Simulation summary

## Sc3AlO6 (Cm)
LDA results
remark: doubtful: it includes the strain energy of another functional's geometry
formation energy per atom: -3.78 eV atom⁻¹

## LiNbO3-type ZnTiO3 (R3c)
SevenNet-l3i5 (machine-learned potential) results
formation energy per atom: -2.36 eV atom⁻¹
experiment: ZnTiO3 (R-3): formation enthalpy = -309.1 kcal/mol (298 K)

## La1 Li3 Mn2 (P6/mmm), +1.2% strain applied along the [1-100] axis
PBEsol results
average transverse strain: -0.352 %

## L10 PtZn, pressure: 12 GPa
PBE results
lowest zone-centre optic mode frequency (negative when imaginary): 173.4 cm-1

## C3 Nb1 Ta1 W1 (P3m1), -0.5% biaxial strain parallel to (0001)
r2SCAN results
near-Fermi-level density of states (DOS, window half-width ≈ 0.2 eV): 0.394 states/eV per atom
strain-induced change in total energy: 0.927 meV per atom
avg. in-plane stress (+ = tension): -2.977 GPa

## Ni
r²SCAN+rVV10 results
near-Fermi-level density of states (DOS, window half-width ≈ 0.2 eV): 1.263 states/eV per atom
mean Fermi velocity ⟨vF⟩: 3.477 10⁵ m/s
spin polarization ratio near the Fermi energy: -77.35 %
shear modulus (VRH average): 109.6 GPa
E_VRH: 283.0 GPa
elastic modulus C11: 317.9 GPa
experiment: shear modulus = 80 GPa, Young's modulus = 210 GPa (approximate), C11 = 246.5 GPa (cubic, single crystal, 298 K)

## Br2 I1 Pb1 Rb1 (P4/mmm)
PET-OMAD-S (machine-learned potential) results
atomic volume: 42.9 Å^3/atom

## Al5InWO12 (P1), +0.5% biaxial strain in the (001) plane
PBE results
atomic volume: 10.0 Å^3/atom

## As4 Si3 (P-43m), keeping the Ge3As4 lattice
LDA results
nearest-neighbor distance averaged over all atoms: 2.425 angstrom
mean distance d_avg of the 4 nearest atoms from the Si site: 2.425 angstrom

## Si11 Sn1 (P-4m2), +1% biaxial strain parallel to (001)
PBEsol results
atomic volume: 21.3 Å^3/atom

## O6 Sc2 Si1 Zn1 (P2_1/c), +1.5% shear deformation between [100] and [010]
PBEsol results
nearest-neighbor distance averaged over all atoms: 1.870 angstrom
d_min(O–first shell): 1.766 angstrom
d_max from O to its first coordination shell: 1.820 angstrom

## K5CuSe3 (P-62m), +1.5% biaxial strain in the (0001) plane
HSE06 results
calculated energy band gap: 1.58 eV

## willemite-II Si3N4, +3% biaxial strain parallel to (111)
PBE results
atomic volume: 10.2 Å^3/atom
experiment: unstrained Si3N4 (P63/m): volume = 10.39 Å³/atom (150 K, diffraction)

## W2CrN3 (P-6m2), on the lattice of W2MoN3
PBE results
remark: doubtful
ħω_p,c: 2.253 eV

## TiO2 (P3121), +0.8% uniaxial strain along [1-100]
PBEsol results
strain-induced change in total energy: 0.140 meV per atom
σ (uniaxial, tension positive): 0.389 GPa

## Ba1 N8 Si6 (Imm2)
HSE06@PBE results
calculated Eg (direct): 5.006 eV